Computed values

hexagonal LaNi3Ga2 [P6/mmm, No. 191] / r2SCAN meta-GGA / formation energy: -0.5 eV per atom
orthorhombic Li2ThO3 [Cmmm, No. 65] / r2SCAN meta-GGA / formation energy: -3.0 eV per atom
trigonal dicesium uranium hexachloride [P-3m1, No. 164] / r2SCAN+rVV10 / volume: 32 Å³ per atom [experiment: volume 32.80 Å³/atom (diffraction)]
tetragonal MnCrSbO6 [P42nm, No. 102] / r2SCAN meta-GGA / net magnetic moment: 0.0 μB per atom
orthorhombic ThCu2P2 [Pnma, No. 62] / r2SCAN meta-GGA / density: 8.18 g/cm³ / cohesive energy: 5.00 eV/atom / states at Fermi level: 0.092 per eV per atom
hexagonal Ti2B2C [P63/mmc, No. 194] / r2SCAN meta-GGA / shear modulus: 233.8 GPa / Young's modulus: 537 GPa
rhombohedral NaEu2SbO6 [R3, No. 146] / r2SCAN meta-GGA / volume: 14 Å³ per atom
orthorhombic Rb2LiP [Cmcm, No. 63] / HSEsol / calculated band gap: 1.5 eV
orthorhombic AgTe [Cmcm, No. 63] / r2SCAN meta-GGA / volume: 27 Å³ per atom [experiment: AgTe (Pnma): volume 25.74 Å³/atom (diffraction)]
Ta2V2CrOs3 [Pm] / r2SCAN meta-GGA / volume: 15 Å³ per atom
tetragonal Nb3Mn8Al5 [I4/mmm, No. 139] / r2SCAN meta-GGA / volume: 15 Å³ per atom
Co3Ru [P63/mmc], double counting: fixed, kelvin: 600 / PBEsol+DMFT at 600 K with a fixed double counting, paramagnetic / paramagnet's gap by DMFT: 0.0 eV / mass enhancement by DMFT: 1.8 / electronic heat capacity coefficient γ by DMFT, per formula unit: 45.0 mJ/(mol K²) / paramagnet's largest lasting local moment along one axis by DMFT: 0.6 μB / largest instantaneous local moment along one axis by DMFT: 1.59 μB